DFT results

monoclinic Y₄Sc₃InN₈ [P2/m], +2% uniaxial deformation along [001], cell otherwise fixed; DFT (PBEsol); nearest-neighbor distance averaged over all atoms: 2.323 angstrom; shortest N–neighbor distance in the first coordination shell: 2.275 angstrom; largest N–ligand distance in the first coordination shell: 2.427 angstrom
cubic Sr₂PbZrO₆ [Fm-3m]; SCAN (remark: without LO-TO splitting); highest Γ-point phonon frequency: 823 cm-1
tetragonal Fe₃CoMnNi [P4mm], shear strain of +2.4% between the [001] and [110] directions; DFT-LDA; nearest-neighbor distance averaged over all atoms: 2.376 angstrom; shortest Ni–neighbor distance in the first coordination shell: 2.398 angstrom; largest Ni–ligand distance in the first coordination shell: 2.486 angstrom
monoclinic CuBiCl₄ [C2/m]; PBE+D3(BJ); avg. NN distance at the Bi site (6 neighbors): 2.731 angstrom
Li2TaNbO6 [R3], -0.8% uniaxial strain along [11-20]; DFT (PBEsol); computed Eg (direct): 3.503 eV
cubic La₂Zr₂O₇ [Fd-3m]; DFT (PBE) (remark: doubtful); hole effective mass mh* harmonically averaged over directions: 0.818 mₑ
monoclinic Li₄NbCu₃O₈ [C2/m], ε_biax = +1.5% in the (001) plane; DFT (PBEsol) (remark: doubtful); mean density of states in a window of roughly ±0.4 eV centred on EF: 0.303 states/eV per atom; maximum local spin moment: 0.742 μ_B; E_strained − E_unstrained: 2.875 meV/atom
Rb2BrI [P4/mmm]; PET-MAD-S 1.6+D3(BJ) (machine-learned potential); V/N: 38 Å3/atom
monoclinic Sc₃SbSe₃Te₃ [Cm]; DFT (PBE) (remark: doubtful); hole effective mass mh* harmonically averaged over directions: 0.370 mₑ
trigonal NbWSe₂Te₂ [P3m1], ε_biax = +3% in the (0001) plane; rev-vdW-DF2; lattice strain perpendicular to the (0001) planes: -1.415 %
MgCdF4 [Cmmm], +3% biaxial strain in the (010) plane, other dimensions held; DFT (PBEsol); E_strained − E_unstrained: 15.97 meV/atom; average in-plane normal stress (+ tensile, − compressive): 6.562 GPa
rhombohedral Ti₈C₅ [R-3m], ε_biax = +3% in the (0001) plane; DFT (PBEsol); V/N: 13 Å3/atom
hexagonal In₂GaAlO₆ [P-6m2]; HSE06 hybrid DFT; computed Eg: 3.2 eV
trigonal Al₃PAsSb [P3m1], P = 4 GPa; DFT (PBE) (remark: without LO-TO splitting); highest Γ-point phonon frequency: 431 cm-1
rhombohedral TiWCN [R3m], P = 12 GPa; r2SCAN meta-GGA; change in cell volume: -3.465 %
LuHgAlC2 [P-4m2]; DFT (PBE); theoretical density: 8.544 g cm⁻³; nearest-neighbor distance averaged over all atoms: 2.362 angstrom; a: 3.793 angstrom; c: 5.761 angstrom; avg. NN distance at the Hg site (4 neighbors): 2.348 angstrom
cubic WO₃ [Pm-3m], ε_biax = +2% in the (001) plane; HSE06 hybrid DFT; computed Eg: 1.4 eV; vs experimental value: unstrained WO3 (P21/c): band gap = 2.6 eV
CsCl-type RbI [Pm-3m], (001) plane strained biaxially by +2%, remaining dimensions unchanged; DFT (PBEsol); E_strained − E_unstrained: 3.014 meV/atom; average in-plane normal stress (+ tensile, − compressive): 0.655 GPa
monoclinic Pt₇Ni [P2/m], ε_biax = -1% in the (001) plane; MACE-MPA-0 (machine-learned potential); V/N: 15 Å3/atom
VSeTe, isolated sheet; DFT (PBEsol); net magnetization: 0.3 Bohr magnetons per atom
cubic NiNbMo₂ [Fm-3m], cell parameters taken from TiNbMo₂; DFT (PBEsol) (remark: doubtful); average Fermi velocity: 1.999 10⁵ m/s
rhombohedral AlB₄N₅ [R3m]; GFN1-xTB (tight binding); hole effective mass mh* harmonically averaged over directions: 2.795 mₑ; modulus of rigidity (Hill average): 211.1 GPa; Young's modulus (Voigt–Reuss–Hill average): 510.3 GPa; elastic constant C11: 613.1 GPa; elastic constant C12: 134.9 GPa
HfTi3O8 [Cmmm]; DFT (PBE); computed Eg (direct): 2.007 eV
monoclinic ZrPtS₄ [P2/m], (100) plane strained biaxially by -3%, remaining dimensions unchanged; GW (G0W0@PBE); computed Eg (direct): 1.071 eV
Bi3Te2Se [P3m1]; PBE+D3(BJ); V/N: 32 Å3/atom
hexagonal Tl₃Ge [P6₃/mmc]; r2SCAN meta-GGA; computed Eg: 0.0 eV
double perovskite Cs2CuBiCl6 [Fm-3m]; SevenNet-l3i5 (machine-learned potential); lowest Γ-point phonon frequency excluding acoustic modes (imaginary reported as negative): 38.11 cm-1
high quartz (SiO₂), P = 4 GPa; DFT (PBEsol); V/N: 13 Å3/atom; vs experimental value: SiO2 (P6222) at ambient pressure: volume = 13.23 Å³/atom (diffraction)
CuYCl4 [P2/m]; PBE+D3(BJ); lowest Γ-point phonon frequency excluding acoustic modes (imaginary reported as negative): -52.51 cm-1
Mo5B2Si [I4/mcm], -1.2% biaxial strain in the (001) plane; MACE-MPA-0 (machine-learned potential); V/N: 12 Å3/atom; vs experimental value: unstrained Mo5B2Si (I4/mcm): volume = 12.46 Å³/atom (diffraction)
tetragonal NiAl₂ [I4/mmm]; DFT (PBE); mean density of states in a window of roughly ±0.2 eV centred on EF: 0.273 states/eV per atom; average Fermi velocity: 7.669 10⁵ m/s
Pb4SnSe5 [I4/mmm]; PET-OMAD-S (machine-learned potential) (remark: without LO-TO splitting); highest Γ-point phonon frequency: 135 cm-1; vs experimental value: Pb0.8Sn0.2Se (alloy, Fm-3m): highest zone-centre phonon = 49 cm⁻¹ (film, 300 K, infrared reflectance)